| crystal | space group | case | method | remark | result | observed |
|---|---|---|---|---|---|---|
| ordered Ba0.25Sr0.75Se0.25Te0.75 | Amm2, orthorhombic | (010) in-plane biaxial strain of +2% | GLLB-SC | doubtful | me* 0.40 m0 | - |
| D019 WIr3 | - | - | PET-OMat-S (machine-learned potential) | - | mean atomic volume 15 A^3/atom | volume = 14.35 Å³/atom (diffraction) |
| Hf2VSn | P4/mmm, tetragonal | - | PBEsol+SOC | - | DOS near EF (about ±0.2 eV) 0.928 states/eV per atom | - |
| BiAgSeTe | R-3m, rhombohedral | - | hybrid DFT (HSE06) | - | calculated minimum direct energy gap 1.122 eV | - |
| V4O9 | Pnma, orthorhombic | - | DFT (LDA) | - | DOS near EF (about ±0.4 eV) 0.301 states/eV per atom; spin polarization near the Fermi level 36.85 %; largest on-site spin moment 0.955 μB | - |
| β′-TiNi2Al | - | (001) in-plane biaxial strain of -0.8% | DFT-PBEsol | - | mean atomic volume 12 A^3/atom | - |
| ordered Mg0.5Zn0.5Se0.75Te0.25 | P3m1, trigonal | - | DFT-PBEsol | - | E_form -0.8 eV/atom | - |
| GeClBr | C2/m | - | rev-vdW-DF2 | - | mean atomic volume 28 A^3/atom | - |
| Ni3Pd2CuSn2 | Pm, monoclinic | cell parameters taken from Ni3Au2CuSn2 | DFT-PBEsol | - | DOS near EF (about ±0.2 eV) 0.600 states/eV per atom | - |
| BAl4As4Sb | I-4m2, tetragonal | - | DFT-PBEsol | without LO-TO splitting | maximum zone-center phonon frequency (no LO-TO splitting) 552 cm^-1 | - |
| TaMo3SSe7 | Pm | - | vdW-DF-C09 | - | DOS near EF (about ±0.4 eV) 0.314 states/eV per atom | - |
| HfWN2 | P-6, hexagonal | (10-10) in-plane biaxial strain of -1.6% | DFT (r2SCAN) | - | calculated Eg 0.0 eV | - |
| NaSbF6 | Fm-3m, cubic | - | r²SCAN+SOC | - | me* 0.89 m0 | - |
| Fe4Al3Ge | P4/mmm, tetragonal | - | DFT (LDA) | - | DOS near EF (about ±0.2 eV) 1.081 states/eV per atom; spin polarization near the Fermi level -26.82 %; largest on-site spin moment 0.551 μB | - |
| C10H8I2N2Pt | C2/c, monoclinic | P = 6 GPa | HSE06+D3(BJ) | - | calculated Eg 2.1 eV | - |
| C2H4S2 | Pna21, orthorhombic | strained +2.25% in shear between [010] and [100] | r²SCAN+D4 | - | hole conductivity effective mass (directional harmonic mean) 2.879 m0; shearing stress 0.045 GPa | - |
| Sr3TiFe2O9 | P4/mmm, tetragonal | +0.8% strain applied along the [110] axis | DFT-PBEsol | - | reflectivity R(λ = 589 nm) 35.93 %; optical constant n at 589 nm 2.336; optical constant k at λ = 589 nm 1.859; optical constant n at 193 nm 1.535; optical constant k at λ = 193 nm 0.580 | - |
| RuNi3Ge2Si2 | Amm2, orthorhombic | +2% strain applied along the [010] axis | DFT (r2SCAN) | - | distance from Ge to its farthest first-shell neighbor 2.798 Å; ⟨ε⊥⟩ -0.765 % | - |
| Co3AgCu4 | P2/m, monoclinic | - | PET-OMat-S (machine-learned potential) | - | lowest zone-center optical phonon frequency (negative if imaginary) 87.52 cm^-1 | - |
| CaMgC2N4 | R-3m | - | DFT-PBEsol | - | second-order elastic constant C13 62.39 GPa; second-order elastic constant C33 292.4 GPa; second-order elastic constant C44 5.51 GPa; VRH Poisson's ratio 0.388 | - |
| Ga2STe2 | Imm2, orthorhombic | (100) in-plane biaxial strain of +1.5% | DFT (LDA) | - | me* 0.15 m0 | - |
| Ga4Al3SbAs6 | R3m | - | DFT (r2SCAN) | doubtful: the gap is so narrow that the bands may be inverted | me* 0.06 m0 | - |
| CdCrF6 | R-3 | on the lattice of CdMoF6 | DFT-PBEsol | - | net magnetic moment μ 0.2 Bohr magnetons per atom | - |
| BaTi2TlO6 | Cm, monoclinic | - | MS-PBEl | - | DOS near EF (about ±0.2 eV) 0.447 states/eV per atom | - |
| C26H18N4Ni | Cmc21, orthorhombic | P = 2 GPa | r²SCAN+rVV10 | - | distance from N to its farthest first-shell neighbor 1.395 Å; change in cell volume -9.049 % | - |
| ZnSnO3 | P4/mbm, tetragonal | - | DFT-PBEsol | doubtful | mean electronic dielectric constant ε∞ 5.949; orientationally averaged refractive index in the long-wavelength limit 2.439 | - |
| TlGaF6 | R-3 | +3% biaxial strain in the (0001) plane, other dimensions held | DFT-PBEsol | doubtful | hole conductivity effective mass (directional harmonic mean) 3.006 m0 | - |
| Cu10AlPt | P-62m, hexagonal | - | revTPSS | - | E_form -0.1 eV/atom | - |
| C18H10Cl2 | P-1, triclinic | P = 2 GPa | HSE06+D3 | - | mean atomic volume 9 A^3/atom | C18H10Cl2 (P-1) at ambient pressure: volume = 10.80 Å³/atom (293 K, diffraction) |
| B-Ta2O5 | - | uniaxial strain ∥ [100]: -4.5%, transverse dimensions constant | DFT (r2SCAN) | - | me* 1.25 m0 | - |
| RhPd3 | Cmmm | - | WC | - | DOS near EF (about ±0.2 eV) 1.833 states/eV per atom; Fermi-surface average of vF 2.706 10⁵ m/s | - |
| Al2In4SbPAs4 | Cm, monoclinic | - | DFT-PBEsol | - | E_form -0.2 eV/atom | - |